* Ga$_{2}$TeSe$_{2}$ (space group No. 109): r2SCAN+rVV10 net moment 0.00 μB per atom
* CdGaPS (space group No. 29): hybrid DFT (HSE06) calculated band gap 2.33 eV
* Ta$_{2}$Nb$_{2}$C$_{3}$ (space group No. 12): DFT (r2SCAN) bulk modulus 267 GPa
* SrRh3Sb2 (space group C2/m), (201) surface: DFT (r2SCAN) work function 2.84 eV
* ScNiRu (space group No. 74), (121) facet, non-spin-polarized: DFT (r2SCAN) surface energy 2.26 J/m²
* hawleyite (CdS), (110) facet: r2SCAN+rVV10 semilocal electron affinity 4.78 eV, semilocal ionisation energy 6.29 eV [expt.: CdS (P63mc): electron affinity 4.8 eV (single crystal, photoemission); CdS (phase not stated): ionisation energy 6.7 eV (single crystal, (110) face, 1x1 surface)]
* AgCd$_{2}$AlSe$_{4}$ (space group No. 31): HSE06+D3 calculated least direct gap 2.02 eV, calculated band gap with spin-orbit coupling 1.93 eV, density 5.46 g/cm³, energy above competing phases 1 meV/atom
* InAsF6 (space group R-3), (10-11) surface: DFT (r2SCAN) (remark: perhaps lowered by a distortion) surface energy 0.58 J/m²
* ZnAlSbTe (space group No. 160): DFT (r2SCAN) electronic permittivity by r2SCAN 9.06
* α-ZnC$_{2}$O$_{4}$·2H$_{2}$O: r2SCAN+rVV10 volume 8.9 Å³ per atom [expt.: volume 9.58 Å³/atom (293 K, diffraction)]
* ZrTa2C2 (space group Immm): DFT (r2SCAN) density 11.36 g/cm³, energy above competing phases 51 meV/atom, cohesive energy 8.10 eV/atom, states at Fermi level 0.29 per eV per atom
* Sr$_{2}$GaRuO$_{6}$ (space group No. 12): DFT (r2SCAN) largest atomic moment 1.53 μB, magnetisation 0.00 T, lead of parallel spins over the best other order -45 meV per magnetic atom
* Sc$_{17}$TiB$_{36}$ (space group No. 166), (01$\bar{1}$2) facet: DFT (r2SCAN) surface energy 2.45 J/m²
* Lu$_{2}$FeAl$_{3}$ (space group No. 166): DFT (r2SCAN) largest atomic moment 2.72 μB, magnetisation 0.27 T, size of the spin polarisation at Fermi level 18 %, lead of parallel spins over the best other order 7 meV per magnetic atom
* Ba4SrSn5O15 (space group P4/mmm): DFT (r2SCAN) net moment 0.00 μB per atom
* Ca$_{5}$MnO$_{6}$ (space group No. 12), neutral O monovacancy (V$_{O}$), under oxygen-rich conditions: r2SCAN+U defect formation energy 7.00 eV